First-principles data

SevenNet-0 (machine-learned potential) gives La2SbF2Br (P4mm) (remark: doubtful: it relaxed to a cell whose proportions differ from the given one's by over 8%) an atomic volume of 23.4 Å³ per atom. PBE+D3(BJ) gives a sheet of PtSe2 (two layers, parallel, Se over Pt) a conduction band minimum below the vacuum level of 4.48 eV. DFT-r2SCAN predicts that Cs2SnBr3Cl3 (R-3m) (2/2 superlattice) (remark: doubtful) has a reciprocal of the direction-averaged inverse hole effective mass of 1.552 m0. DFT-PBEsol gives Sn2SiGe (P2/m) (1 + 1 superlattice) a density of states N(E) averaged over approximately EF ± 0.4 eV of 0.198 states/eV per atom. SevenNet-l3i5 (machine-learned potential) gives Cs2HgPbF6 (P4/mmm) (2/2 superlattice) a formation energy from the elements of -2.31 eV/atom. PBE+D3(BJ)+SOC predicts that a sheet of InGaSe2 (two layers, turned 180°, Se over a hollow) (remark: doubtful) has a conduction band minimum below the vacuum level of 4.37 eV. When BaAgBi (P63/mmc) is measured, the Debye temperature is 173 K (single crystal, calorimetric, low-temperature Cp/T fit with T^3 and T^5 terms). DFT-r2SCAN gives BaAgBi (P6_3/mmc) a C44 of 21.83 GPa, a Voigt-Reuss-Hill Poisson ratio ν_VRH of 0.237, a longitudinal wave velocity of the polycrystalline aggregate of 3.067 km/s, a transverse wave speed cT in a polycrystalline solid of 1.801 km/s and a Debye temperature from elastic wave velocities of 184.3 K. DFT (LDA) gives C15 HfZn2 (remark: doubtful: the average over energy may be far from the value at the Fermi level itself, and can even change the other way) a density of states N(E) averaged over approximately EF ± 0.4 eV of 0.896 states/eV per atom. DFT-HSE06 gives a nanosheet of LaLuGeI2 (bilayer, 180° twist, I on top of Ge) (remark: doubtful: the run may have ended in a false, metastable or unconverged electronic or spin state) a calculated minimum direct energy gap of 0.553 eV. AM05 gives BaLaSi4 (P6/mmm) (remark: doubtful: it includes the strain energy of another functional's geometry) a formation energy from the elements of -0.53 eV/atom. DFT-PBEsol predicts that InGa2AlAs2P2 (Pm) (3/3 superlattice) has an average distance between As and its 4 nearest neighbours of 2.480 Å and an average distance between P and its 4 nearest neighbours of 2.431 Å. MACE-MPA-0+D3(BJ) (machine-learned potential) predicts that antiperovskite Sr3SnO (Pm-3m) has an atomic volume of 26.5 Å³ per atom. DFT-PBE predicts that NaLiClI (R3m) has an atomic volume of 25.5 Å³ per atom. When GaP (F-43m) is measured, the shear modulus is 56 GPa (polycrystal, 298 K), the Young's modulus is 139 GPa (polycrystal, 298 K), the C11 is 140.5 GPa (quoted from Yogurtcu et al. 1981), the C12 is 62 GPa (cubic), the C44 is 71.6 GPa (cubic, single crystal, 298 K) and the Poisson's ratio is 0.305 (298 K). DFT-PBEsol gives zinc-blende GaP (F-43m) a G_Hill of 50.27 GPa, an aggregate Young's modulus Y (VRH) of 126.4 GPa, a C11 of 133.7 GPa, a C12 of 63.51 GPa, a C44 of 63.98 GPa and a Voigt-Reuss-Hill Poisson ratio ν_VRH of 0.258. As measured, AlAs (F-43m) has a band gap of 2.16 eV (approximate). DFT (LDA) gives cubic AlAs a calculated band gap of 1.41 eV. In the lab, KTaO3 (Pm-3m) shows a band gap of 3.5 eV (perovskite, approximate). GW (G0W0 from PBEsol) gives cubic KTaO3 a calculated band gap of 3.28 eV. MACE-MPA-0 (machine-learned potential) predicts that CoNiSi2Ge2 (R3m) (4/4 superlattice) has a formation energy from the elements of -0.28 eV/atom. PBE+D3(BJ) gives a nanosheet of WSeTe (bilayer, 0° twist, Te at the hollow site) a calculated minimum direct energy gap of 1.019 eV. DFT-PBEsol gives NiCuIn (P3m1) a density of states N(E) averaged over approximately EF ± 0.4 eV of 0.633 states/eV per atom. In the lab, AgCl (Fm-3m) shows a formation enthalpy of -127 kJ/mol (298.15 K). DFT-PBE gives rock-salt AgCl (remark: doubtful: it includes the strain energy of another functional's geometry) a formation energy from the elements of -0.58 eV/atom. DFT (LDA) gives a nanosheet of MoSTe a calculated minimum direct energy gap of 1.525 eV. PBEsol+SOC gives PbSiCSn (Pmn21) (remark: doubtful: it includes the strain energy of another functional's geometry) a formation energy from the elements of 0.24 eV/atom. WC gives Sr2ScReO6 (Fm-3m) (remark: doubtful) a net magnetic moment μ of 0.06 Bohr magnetons per atom. rev-vdW-DF2 predicts that a nanosheet of MoTe2 (bilayer, one layer rotated by 180°, Te at the hollow site) has a lattice parameter a of 3.550 Å, an avg. NN distance rNN of 2.738 Å, a distance between the outermost atomic planes of 10.87 Å and an interlayer separation d (center to center) of 7.237 Å.